Calculations on a neutral Cu antisite on the Pt site in PtPd6Cu (space group P4/mmm, no. 123) (32 atoms per supercell, pure elements as reference) with MS-B86bl (remark: doubtful: it includes the strain energy of another functional's geometry) yield a formation energy of -0.23 eV.
As measured, undoped Ga2O3 (beta, monoclinic, C2/m) has a band gap of 4.6 eV (powder, 300 K, diffuse reflectance). Calculations on substitutional Be on the Ga site (4-fold site) in β-gallium sesquioxide (space group C2/m, no. 12) (1 out of 16) with HSE06 (remark: doubtful) yield a theoretical widest gap near the Fermi level of 2.252 eV.
With r²SCAN, we obtain for Nb substituting for Sn in BaB2SnO6 (space group R-3) (1 in 4) a lattice constant a of 5.087 Å, a lattice constant c of 17.27 Å, a mean distance from the doped site to its 6 nearest neighbours of 2.045 Å and a change in volume per atom of -0.219 %.
Calculations on Sn3Ge2 (space group R3m, no. 160) with PBEsol yield a volume of 29.8 Å³ per atom.
Calculations on substitutional Ni on the Li site (site 2 of 2) in Li3AlGa2O6 (space group C2/m, no. 12) (1 out of 12) with PBEsol+SOC yield a net spin moment of the cell of 0.997 μB, a largest spin moment on one atom of 0.896 μB and a largest orbital moment on one atom, in size of 0.068 μB.
Calculations on a neutral Ge-on-Pd antisite (site 1 of 5) in Pd12Ag3Ge (space group P4/mmm) (32-atom cell) with TM yield a density of states within about 0.4 eV of the Fermi level of 0.815 states/eV per atom.
Calculations on Mg substituting for Mn in MnPd2Au (space group P4/mmm) (12.5% Mg) with PBEsol yield a lattice constant a of 3.954 Å, a lattice constant c of 3.830 Å, a mean distance from the doped site to its 12 nearest neighbours of 2.787 Å and a change in volume per atom of 0.415 %.
Calculations on Nb2CN (space group P63/mmc, no. 194) with r²SCAN yield a lattice constant a of 3.123 Å, a lattice constant c of 10.62 Å, a density of 7.843 g/cm³, a mean distance to the nearest neighbour of 2.219 Å and a shortest distance between two atoms of 2.198 Å.
With r²SCAN, we obtain for Ti6CoS2 (space group P-62m, no. 189) a lowest optical phonon at the zone centre (negative if imaginary) of 153.9 cm⁻¹.
Calculations on V substituting for Fe (8-fold site) in Fe5Si3 (space group P63/mcm) (1 in 20) with r²SCAN (remark: doubtful) yield a substitution energy of 0.10 eV.
With r²SCAN, we obtain for the (010) surface of Zr2RhAu6 (space group C2/m, no. 12) (d_slab = 5.8 Å) a density of states within about 0.2 eV of the Fermi level of 0.504 states/eV per atom.
With HISS, we obtain for RuCoCu2 (space group P4/mmm, no. 123) a density of states within about 0.4 eV of the Fermi level of 0.429 states/eV per atom, a spin polarisation near the Fermi level of -32.21 % and a largest spin moment on one atom of 2.212 μB.